monoclinic LiCuF₄ [P2₁/c] by r2SCAN+rVV10 -> volume 10.5 Å³ per atom
half-Heusler LaAuPb by r2SCAN meta-GGA -> volume 29.2 Å³ per atom
monoclinic K₂OsI₆ [P2₁/c] by r2SCAN meta-GGA -> volume 39.6 Å³ per atom
Ag3PS3 [R3] by r2SCANh -> volume 20.9 Å³ per atom
orthorhombic KH₂AsO₂ [Imm2] by HSE06 hybrid DFT -> volume 15.8 Å³ per atom
orthorhombic CrNiRh [Cmmm], no spin by r2SCAN meta-GGA -> volume 11.9 Å³ per atom
orthorhombic BaSn [Cmcm] by r2SCAN meta-GGA -> volume 40.0 Å³ per atom [lab value: volume = 38.53 Å³/atom (diffraction)]
tetragonal Ba₃Fe₂O₆ [I4/mmm] by r2SCAN meta-GGA -> volume 15.5 Å³ per atom
cubic Mg₃Ag [Fm3̄m] by r2SCAN meta-GGA -> volume 19.6 Å³ per atom
trigonal Rb₃LaF₆ [P3̄m1] by r2SCAN meta-GGA -> volume 20.6 Å³ per atom
Ba2BiNbO6 [Cmc21] by DFT (PBE) -> volume 20.5 Å³ per atom
tetragonal TlPbLaSe₆ [I422] by r2SCAN meta-GGA -> volume 27.7 Å³ per atom